cubic Cu7V (Fm-3m)
functional: HISS
lowest optical phonon at the zone centre (negative if imaginary): 92.58 cm⁻¹

monoclinic AlGaPt4Sc6 (C2/m)
functional: optB88-vdW
remark: doubtful: it includes the strain energy of another functional's geometry
formation energy: -1.11 eV per atom

monoclinic Br3HgLi (C2/m)
functional: LDA
calculated smallest direct gap: 1.686 eV

1T-PdS2 (P-3m1)
functional: rVV10
remark: without LO-TO splitting
highest zone-center phonon frequency: 302 cm⁻¹
expt.: PdS2 (Pbca): highest zone-centre phonon = 482 cm⁻¹ (film, 10 nm, polarized Raman)

orthorhombic CuPtRh2 (Cmmm)
functional: r²SCAN
lowest optical phonon at the zone centre (negative if imaginary): 91.94 cm⁻¹

cubic AuCa2Pd (Fm-3m)
functional: MS2
calculated band gap: 0.00 eV

W2Co6AlCu3 (I4mm)
functional: HSE06
remark: doubtful: the cell isn't fully relaxed
density of states within about 0.4 eV of the Fermi level: 0.327 states/eV per atom
spin polarisation near the Fermi level: -5.16 %
largest spin moment on one atom: 1.958 μB

CoNi2Ga (P4/mmm), -3% uniaxial strain along [001], other dimensions held
functional: WC
calculated band gap: 0.00 eV

rhombohedral Hg3PbS2Te2 (R3m)
functional: r²SCAN
density: 7.133 g/cm³
mean distance to the nearest neighbour: 2.723 Å
lattice constant a: 4.374 Å
lattice constant c: 47.56 Å
mean distance from the Pb site to its 4 nearest neighbours: 3.165 Å

orthorhombic Br3CsPb, +1.6% uniaxial strain parallel to [001]
functional: HISS
calculated band gap: 4.03 eV

monoclinic BCCa4Co4Si2 (C2/m)
functional: HSE06
formation energy: -0.07 eV per atom

orthorhombic AlB4Mg (Immm)
functional: HSE06
calculated band gap: 0.00 eV
expt.: AlB4Mg (phase not stated): band gap = 0 eV (a metal, no gap)

monoclinic AlAs3Ga3Sb (Pm)
functional: PBEsol
formation energy: -0.26 eV per atom

Al3As2Sb (Imm2)
functional: r²SCAN
lowest optical phonon at the zone centre (negative if imaginary): 81.57 cm⁻¹

trigonal KTe2Y (P-3m1)
functional: PBEsol
elastic constant C13: 16.16 GPa
elastic constant C33: 55.70 GPa
elastic constant C44: 16.78 GPa
Poisson's ratio (Hill average): 0.257
longitudinal speed of sound in a polycrystal: 3.400 km/s
transverse speed of sound in a polycrystal: 1.944 km/s

orthorhombic AlCuNi (Cmcm), -1.2% equibiaxial strain in (010)
functional: r²SCAN
lattice constant a: 3.029 Å
lattice constant b: 11.95 Å
lattice constant c: 3.814 Å
density: 7.180 g/cm³
mean distance to the nearest neighbour: 2.438 Å
shortest distance from Ni to its first shell of neighbours: 2.438 Å

trigonal F6InNaSi (P312)
functional: HSE06
calculated smallest direct gap: 5.465 eV

β-B2O3 (Cmc2_1)
functional: r2SCAN+D3(BJ)
static dielectric constant: 6.2
expt.: B2O3 (amorphous): static permittivity = 3.2 (trace sodium oxide impurity)

orthorhombic KRbSe2Zn (Ima2)
functional: LDA
energy of mixing from K2ZnSe2 and Rb2ZnSe2 in the Ibam structure: 4.698 meV/atom

trigonal CdHfN2 (P3m1)
functional: SevenNet-0 (machine-learned potential)
elastic constant C44: 27.40 GPa
Poisson's ratio (Hill average): 0.350
longitudinal speed of sound in a polycrystal: 4.685 km/s
transverse speed of sound in a polycrystal: 2.248 km/s
elastic Debye temperature: 313.6 K

In2Ga2Sb3As (P3m1), +1.5% biaxial strain in the (0001) plane
functional: PBEsol
density of states within about 0.2 eV of the Fermi level: 0.085 states/eV per atom
energy relative to the unstrained cell: 4.088 meV/atom
mean in-plane stress, positive in tension: 1.419 GPa

alpha-cristobalite SiO2 (P41212), +1% biaxial strain in the (100) plane
functional: PET-OMat-S (machine-learned potential)
energy relative to the unstrained cell: 0.221 meV/atom
mean in-plane stress, positive in tension: 0.393 GPa

rhombohedral Ba2Br6KNa (R3)
functional: PBEsol
volume: 38.3 Å³ per atom

tetragonal Al2GaZr (I4/mmm), at a pressure of 15 GPa
functional: SCAN
volume: 15.6 Å³ per atom